CrHfCN in Cm by PBEsol => atomic volume 10 Å^3/atom
ordered Ta₀.₂₅Nb₀.₇₅N in No. 25, biaxial ε∥ = -1.5%, (001) plane by PET-MAD-S 1.6 (machine-learned potential) => atomic volume 10 Å^3/atom
cubic ZnTe, biaxial ε∥ = +3%, (001) plane by PBEsol => atomic volume 29 Å^3/atom; vs observed: unstrained ZnTe (F-43m): volume 28.08 Å³/atom (diffraction)
Pb₂SnS₃ in No. 71, biaxial ε∥ = +1.5%, (001) plane by LAK => atomic volume 28 Å^3/atom
chalcopyrite AlCuTe₂ by PET-OMAD-S (machine-learned potential) => atomic volume 27 Å^3/atom
TaSbO₅ in No. 38 by PBE => atomic volume 14 Å^3/atom
Cu in Fm-3m by PBEsol => atomic volume 11 Å^3/atom; vs observed: volume 11.81 Å³/atom (diffraction)
1T-HfSe₂ by r²SCAN+rVV10 => atomic volume 25 Å^3/atom
AlIn₂As₃ in No. 119 by MACE-MPA-0 (machine-learned potential) => atomic volume 27 Å^3/atom
rock-salt TiN in Fm-3m by PBEsol => atomic volume 9 Å^3/atom; vs observed: volume 9.49 Å³/atom (diffraction)
calcite-type MnCO₃, biaxial ε∥ = -1%, (0001) plane by PBE => atomic volume 10 Å^3/atom; vs observed: unstrained MnCO3 (R-3c): volume 10.28 Å³/atom (diffraction)
Sn₅MgO₆ in No. 8 by PBE+D3(BJ) => atomic volume 17 Å^3/atom